DFT results

Formula  Space group  Case  Theory  Remark  Result  experimental value
cubic Hf₃ZrO  Pm-3m  -  DFT-LDA  -  N(E) within ~0.4 eV of E_F 0.786 states/eV per atom  -
monoclinic ordered Sc₀.₅Al₀.₅N  P2/m  point defect V_N× (site 3 of 4), 32-atom supercell, referenced to the pure elements  PET-OMat-S (machine-learned potential)  -  defect formation enthalpy ΔH_f 3.6 eV  -
orthorhombic ordered Sc₀.₄In₀.₂Al₀.₄N  Imm2  (010)-oriented surface, film thickness 6.6 Å  HSE  -  CBM depth below vacuum 1.9 eV  -
tetragonal MoCoPt₁₄  P4/mmm  point defect V_Pt× (site 3 of 5), 32-atom supercell, referenced to the pure elements  optPBE-vdW  doubtful: it includes the strain energy of another functional's geometry  defect formation enthalpy ΔH_f 1.2 eV  -
monoclinic Y₃Sc₂  C2/c  -  PET-MAD-S 1.6 (machine-learned potential)  without LO-TO splitting  highest Γ-point phonon frequency 176 cm⁻¹  -
Rh2CuAl  P4/mmm  neutral Cu-on-Al antisite, 32-atom cell  r²SCAN  -  N(E) within ~0.4 eV of E_F 0.867 states/eV per atom  -
Y2Ru3Co  R-3m  Hf substituting for Y, 25% Hf  r²SCAN  -  a-axis lattice constant 5.252 Å; c 12.60 Å; mean dopant-site bond length (CN = 16) 3.071 Å; atomic volume change ΔΩ/Ω_0 -2.553 %  -
IrCo3Si2  Pmc21  neutral O interstitial, 24-atom cell  AM05  -  N(E) within ~0.4 eV of E_F 0.889 states/eV per atom; near-E_F spin polarization -22.59 %; total spin magnetic moment of the cell 6.496 μ_B; maximum local spin moment 0.895 μ_B  -
orthorhombic La₂SnO₅  Pbam  -  evGW0@r2SCAN  -  calculated VBM–CBM gap 4.1 eV  -
orthorhombic Ta₃B₄  Immm  point defect Nb_Ta (12-fold site), 1 in every 15 substituted  HSE  -  ΔE_sub -0.2 eV  -
La2Rh2In  P4/mbm  (100) surface, 3.8 Å film  HSE  -  calculated VBM–CBM gap 0.0 eV  -
orthorhombic Nb₃Ge  Cmcm  -  LDA (VWN)  -  N(E) within ~0.4 eV of E_F 0.700 states/eV per atom  -
tetragonal Cu₂ZnSnS₄  I-4  point defect Ge_Zn, 1 in every 4 substituted  MS-PBEl  doubtful: it includes the strain energy of another functional's geometry  ΔE_sub 2.1 eV  -
tetragonal Ca₂Pt₃AuGe₄  P-4m2  point defect Bᵢ×, supercell size: 30 atoms  HSEsol  -  N(E) within ~0.4 eV of E_F 0.329 states/eV per atom  -
trigonal Ir₂Rh  P-3m1  -  r²SCAN  -  volume 14 Å^3/atom  -
HfV3In2C2  P3m1  Ti substituting for V (site 3 of 3), 1 in 12  r2SCAN+SOC  -  ΔE_sub -0.9 eV  -
tetragonal Cu₃In  I4/mmm  (100)-oriented surface, film thickness 7.6 Å  r²SCAN  -  average nearest-neighbor distance ⟨d_NN⟩ 2.577 Å; vertical distance between the film's topmost and bottommost nuclei 6.263 Å; closest atom–atom distance 2.504 Å  -
tetragonal Ga₂Se₅  I4/m  point defect Zn_Ga, 1 in every 8 substituted  r²SCAN  -  a-axis lattice constant 7.352 Å; c 6.484 Å; mean dopant-site bond length (CN = 4) 2.467 Å; atomic volume change ΔΩ/Ω_0 -1.198 %  -
tetragonal Cs₂GeBrCl₄I  I4mm  -  AM05  doubtful: it includes the strain energy of another functional's geometry  energy of mixing ΔE_mix (reference states: Cs₂GeCl₅I and Cs₂GeBr₅I, both in space group I4mm) 0.785 meV/atom  -
orthorhombic VPd₅  Cmmm  (010)-oriented surface, film thickness 17.1 Å  HISS  -  N(E) within ~0.2 eV of E_F 0.395 states/eV per atom; near-E_F spin polarization 37.24 %; maximum local spin moment 2.051 μ_B  -
Cd2Zn2S3Te  P3m1  Bi substituting for Te (next to 1 Cd and 3 Zn), 1 in 6  SCAN+rVV10  doubtful: it includes the strain energy of another functional's geometry  ΔE_sub 1.7 eV  -
tetragonal Mg₄IrZn  I4/m  point defect Au_Ir, 1 in every 10 substituted  GGA-PBEsol  -  N(E) within ~0.4 eV of E_F 0.419 states/eV per atom  -
monoclinic ordered MoP₁.₅As₀.₅  Cm  (010)-oriented surface, film thickness 6.3 Å  GGA-PBEsol  -  surface energy per unit area 2.4 J/m^2  -
Fe4Rh5Zn  P4/mmm  (110) surface, 6.3 Å film  HSE  -  E_vac − E_F 4.5 eV  -
trigonal Co₂NiCu  P3m1  point defect V_Cu×, 36-atom supercell, referenced to the pure elements  MACE-MPA-0 (machine-learned potential)  -  defect formation enthalpy ΔH_f 1.2 eV  -
rhombohedral Ca₃PtZn₈  R-3m  point defect In_Zn (6-fold site), 1 in every 32 substituted  PET-OMAD-S (machine-learned potential)  -  ΔE_sub 0.2 eV  -
orthorhombic ordered Hf₀.₅Zr₁.₅N  Amm2  (010)-oriented surface, film thickness 11.4 Å  r2SCAN+SOC  -  N(E) within ~0.2 eV of E_F 0.603 states/eV per atom  -
orthorhombic K₂MnSe₂  Ibam  point defect Hᵢ×, supercell size: 30 atoms  r²SCAN  not the ground state  total spin magnetic moment of the cell 29 μ_B; maximum local spin moment 4.420 μ_B  -
triclinic ordered Bi₂S₀.₅Te₂.₅  P1  point defect Ge_Bi (site 4 of 4), 1 in every 12 substituted  rVV10  -  calculated E_gap (HOMO-LUMO) 0.000 eV  -
triclinic Na₄MoN₂O₂  P-1  point defect F_O (4-fold site), 1 in every 8 substituted  GGA-PBEsol  doubtful: differences from other cells or methods may come from unequal k-meshes, smearings or other settings  maximum local spin moment 0.248 μ_B  -
Ba2N  R-3m  -  PET-OMat-S (machine-learned potential)  -  volume 36 Å^3/atom  volume = 35.03 Å³/atom (293 K, diffraction)
SiBiTe₃  -  point defect Si_Bi× in a sheet, supercell size: 30 atoms  DFT-LDA  -  E_vac − E_F 5.1 eV  -